compound & symmetry & system & observed & theory & volume [Å³ per atom] \\
\hline
Mg$_3$NF$_3$ & Pm$\bar{3}$m & - & volume 10.71 Å³/atom (diffraction) & DFT-PBE & 11.3 \\
2H-SiC & - & +1% (10$\bar{1}$0) biaxial strain & unstrained SiC (P63mc): volume 10.34 Å³/atom (diffraction) & DFT-PBEsol & 10.5 \\
LaGa$_2$ & P6/mmm & - & volume 23.71 Å³/atom (diffraction) & DFT-PBEsol & 23.0 \\
WSiC2 & P-4m2 & - & - & vdW-DF-cx & 11.8 \\